First-principles data

At the HSE06 level, YAgCuZn (F-43m) shows a density of states N(E) averaged over approximately EF ± 0.2 eV of 0.557 states/eV per atom and a mean magnitude of the group velocity on the Fermi surface of 6.406 10⁵ m/s.

At the PBEsol level, DyInSe2 (R-3m) (remark: doubtful) shows a density of states N(E) averaged over approximately EF ± 0.2 eV of 1.859 states/eV per atom.

According to vdW-DF2, Ti2PSb (P6_3/mmc) has a density of states N(E) averaged over approximately EF ± 0.2 eV of 0.494 states/eV per atom.

According to LDA, Ag4Ga (I-42m) has a density of states N(E) averaged over approximately EF ± 0.2 eV of 0.426 states/eV per atom.

According to rev-vdW-DF2, cubic LaFeO3 (Pm-3m) has a density of states N(E) averaged over approximately EF ± 0.2 eV of 0.544 states/eV per atom, a DOS spin polarization near EF of -67.66 % and a maximum spin magnetic moment on a single atom of 2.365 Bohr magnetons. Experiment gives LaFeO3 (orthorhombic perovskite, Pnma) an ordered moment of 4.6 μB (for Fe).

According to PBEsol, Hf2ZrTiN4 (C2/m) (-1.5% biaxial strain in the (100) plane) has a density of states N(E) averaged over approximately EF ± 0.2 eV of 0.348 states/eV per atom, a strain energy per atom of 7.843 meV atom⁻¹ and a mean in-plane stress (negative in compression) of -7.641 GPa.

At the MS-PBEl level, D019 WCo3 (P6_3/mmc) (-1.2% biaxial strain in the (0001) plane) shows a density of states N(E) averaged over approximately EF ± 0.2 eV of 0.622 states/eV per atom, a DOS spin polarization near EF of 16.30 % and a maximum spin magnetic moment on a single atom of 0.523 Bohr magnetons.

According to PBEsol, CuPt3Au3In3 (P3m1) has a density of states N(E) averaged over approximately EF ± 0.2 eV of 0.362 states/eV per atom.

According to PBEsol, NbRh2Co (P4/mmm) has a density of states N(E) averaged over approximately EF ± 0.2 eV of 0.705 states/eV per atom and a mean magnitude of the group velocity on the Fermi surface of 4.039 10⁵ m/s.

According to r2SCAN, Lu3Al7 (Cmmm) has a density of states N(E) averaged over approximately EF ± 0.2 eV of 0.521 states/eV per atom.

At the r2SCAN+SOC level, Gd3In3Si (Imm2) shows a density of states N(E) averaged over approximately EF ± 0.2 eV of 0.452 states/eV per atom, a maximum spin magnetic moment on a single atom of 6.993 Bohr magnetons and a maximum absolute local orbital moment of 0.029 Bohr magnetons.

According to r2SCAN, a sheet of WMo2ReS8 has a density of states N(E) averaged over approximately EF ± 0.2 eV of 0.271 states/eV per atom.

At the PBEsol level, MgTa2Pt4Zn (R-3m) shows a density of states N(E) averaged over approximately EF ± 0.2 eV of 0.655 states/eV per atom.

According to PBEsol, BaCaSb (P4/nmm) has a density of states N(E) averaged over approximately EF ± 0.2 eV of 1.613 states/eV per atom.

According to PBEsol, SnMo2Se2Te4 (P3m1) has a density of states N(E) averaged over approximately EF ± 0.2 eV of 0.237 states/eV per atom.

According to r2SCAN, V3InN (Cmcm) has a density of states N(E) averaged over approximately EF ± 0.2 eV of 0.766 states/eV per atom.

According to PBEsol, Fe5Co3 (I4/mmm) has a density of states N(E) averaged over approximately EF ± 0.2 eV of 0.475 states/eV per atom, a DOS spin polarization near EF of -32.76 %, a polycrystalline shear modulus in the Voigt-Reuss-Hill approximation of 112.8 GPa, a Hill Young's modulus EH of 289.5 GPa, a C11 of 397.3 GPa and a C12 of 100.1 GPa.

At the AM05 level, Ni2Ag2In5Bi (P3m1) (-3% biaxial strain in the (0001) plane) (remark: doubtful) shows a density of states N(E) averaged over approximately EF ± 0.2 eV of 0.467 states/eV per atom.

At the LDA level, BaNi3Si (P4/nmm) shows a density of states N(E) averaged over approximately EF ± 0.2 eV of 0.834 states/eV per atom.

According to PBEsol+SOC, Ti5Ta (P-62m) (-1.2% uniaxial strain along [0001]) has a density of states N(E) averaged over approximately EF ± 0.2 eV of 1.481 states/eV per atom, a strain energy per atom of 1.202 meV atom⁻¹ and a uniaxial stress (tension positive) of -1.840 GPa.

At the PBEsol level, Pb2Si3C2Ge3 (R3m) (on the lattice of Hf2Si3C2Ge3) shows a density of states N(E) averaged over approximately EF ± 0.2 eV of 0.233 states/eV per atom.

According to r2SCAN, Sc2GaSb (Cmcm) (-2.4% uniaxial strain along [001]) has a density of states N(E) averaged over approximately EF ± 0.2 eV of 0.444 states/eV per atom, a strain energy per atom of 4.199 meV atom⁻¹ and a uniaxial stress (tension positive) of -2.250 GPa.

According to PBEsol, inverse Heusler Mn2CoGe (F-43m) (+2.4% uniaxial strain along [110]) (remark: doubtful) has a density of states N(E) averaged over approximately EF ± 0.2 eV of 0.811 states/eV per atom, a mean magnitude of the group velocity on the Fermi surface of 1.242 10⁵ m/s, a DOS spin polarization near EF of 96.55 %, a maximum spin magnetic moment on a single atom of 2.647 Bohr magnetons, a strain energy per atom of 4.830 meV atom⁻¹ and a uniaxial stress (tension positive) of 6.049 GPa.

According to r2SCAN+rVV10, PdGeSe4 (P2/m) (+3% biaxial strain in the (100) plane) has a density of states N(E) averaged over approximately EF ± 0.2 eV of 0.204 states/eV per atom.

According to LDA, Cr3FeAl4 (P4/mmm) (remark: not the ground state) has a density of states N(E) averaged over approximately EF ± 0.2 eV of 0.928 states/eV per atom, a DOS spin polarization near EF of -12.92 % and a maximum spin magnetic moment on a single atom of 2.160 Bohr magnetons.

According to WC, Hg2MgSSe2 (P-3m1) (on the lattice of Cd2MgSSe2) has a density of states N(E) averaged over approximately EF ± 0.2 eV of 0.396 states/eV per atom.

According to vdW-DF, Nb3W (Immm) has a density of states N(E) averaged over approximately EF ± 0.2 eV of 1.048 states/eV per atom and a mean magnitude of the group velocity on the Fermi surface of 4.844 10⁵ m/s.

According to HSE06, Sc2CuAl3 (P3m1) (on the lattice of Sc2CuGa3) has a density of states N(E) averaged over approximately EF ± 0.2 eV of 0.284 states/eV per atom, a polycrystalline shear modulus in the Voigt-Reuss-Hill approximation of 72.38 GPa, a Hill Young's modulus EH of 174.8 GPa, a C11 of 214.4 GPa, a C12 of 74.06 GPa and a C13 of 54.28 GPa.

According to PBEsol, Mn2N (P4_2/mnm) has a density of states N(E) averaged over approximately EF ± 0.2 eV of 0.750 states/eV per atom, a DOS spin polarization near EF of -7.10 % and a maximum spin magnetic moment on a single atom of 1.751 Bohr magnetons. When Mn2N (orthorhombic, Pbcn) is measured, the ordered moment is 1.6 μB (for Mn, 120 K).

According to TPSS, TiNbTe (P4/nmm) has a density of states N(E) averaged over approximately EF ± 0.2 eV of 0.819 states/eV per atom.

At the vdW-DF2 level, V2CoGa (Immm) (+2.25% shear strain between [001] and [010]) shows a density of states N(E) averaged over approximately EF ± 0.2 eV of 1.099 states/eV per atom, a mean magnitude of the group velocity on the Fermi surface of 2.327 10⁵ m/s, a strain energy per atom of 1.439 meV atom⁻¹ and a tangential stress of 1.555 GPa.

According to BLYP, Ti3WCu2 (P4/mmm) has a density of states N(E) averaged over approximately EF ± 0.2 eV of 1.261 states/eV per atom.